Computed values

Mn<sub>4</sub>N (Pm-3m), uniaxial strain ∥ [111]: -1.6% by DFT-LDA → volume 9.6 Å³/atom [experiment: unstrained Mn4N (Pm-3m): volume 11.57 Å³/atom (diffraction)]
C<sub>2</sub>H<sub>8</sub>MgN<sub>2</sub>O<sub>4</sub>S<sub>2</sub> (P2<sub>1</sub>/c), pressurized to 2 GPa by SevenNet-l3i5+D3(BJ) (machine-learned potential) → volume 10.7 Å³/atom [experiment: C2H8MgN2O4S2 (P21/c) at ambient pressure: volume 12.83 Å³/atom (diffraction)]
InAl<sub>3</sub>SbAs<sub>3</sub> (P3m1), -1% (0001) biaxial strain by r²SCAN → hole mass (harmonic mean over directions) 0.253 m_e, energy relative to the unstrained cell 2.406 meV/atom, mean in-plane stress, positive in tension -1.501 GPa
C<sub>12</sub>H<sub>12</sub>N<sub>2</sub>Te<sub>2</sub> (P-1), pressurized to 1 GPa by r2SCAN+D3(BJ) → lattice constant a 6.554 Å, lattice constant b 7.273 Å, lattice constant c 7.495 Å, density 2.484 g/cm³, mean distance to the nearest neighbour 1.216 Å, shortest distance from C to its first shell of neighbours 1.080 Å
TaAgGa2 (P4/mmm) by PET-OMat-S (machine-learned potential) → elastic constant C44 55.02 GPa, Poisson's ratio (Hill average) 0.338, longitudinal speed of sound in a polycrystal 4.169 km/s, transverse speed of sound in a polycrystal 2.062 km/s, elastic Debye temperature 270.5 K
Fe<sub>3</sub>As (Pm-3n) by GGA-PBEsol → density of states within about 0.2 eV of the Fermi level 0.671 states/eV per atom, spin polarisation near the Fermi level -32.46 %, shear modulus (Hill average) 86.20 GPa, Young's modulus (Hill average) 224.9 GPa, largest spin moment on one atom 2.252 μB, energy relative to the Pm-3m structure -77.51 meV/atom
rutile-type ZrO<sub>2</sub> by DFT-LDA → mean electronic relative permittivity 5.142, long-wavelength refractive index (mean over directions) 2.268, birefringence (extraordinary less ordinary index) 0.141 [experiment: ZrO2 (cubic, Fm-3m): refractive index 2.1503 (at 643.847 nm, 298 K, yttria-stabilised cubic zirconia); ZrO2 (phase not stated): size of the birefringence 0.07; ZrO2 (tetragonal, P42/nmc): electronic permittivity 4.9 (average over directions)]
CdNbPt<sub>2</sub> (P4/mmm) by DFT-LDA (remark: doubtful: it includes the strain energy of another functional's geometry) → formation energy -0.55 eV/atom
Pb<sub>2</sub>Sn<sub>3</sub>HgTe<sub>6</sub> (C2/m), uniaxial strain ∥ [010]: -2.4% by GGA-PBEsol → volume 31.0 Å³/atom
CoAuSn<sub>6</sub> (R-3) by PBEsol+DMFT → largest lasting moment of a d shell in the paramagnet 0.141 μB, largest instantaneous moment of a d shell 1.317 μB, mass enhancement of the quasiparticles 1.116
BaZn<sub>2</sub>As<sub>2</sub> (P-3m1), -2% (0001) biaxial strain by r2SCAN-L → median energy of the optical transitions 3.406 eV, energy relative to the unstrained cell 6.812 meV/atom, mean in-plane stress, positive in tension -2.771 GPa
Rb4Te3Se (Pm), +1.5% biaxial strain in the (001) plane by GLLB-SC → hole mass (harmonic mean over directions) 0.855 m_e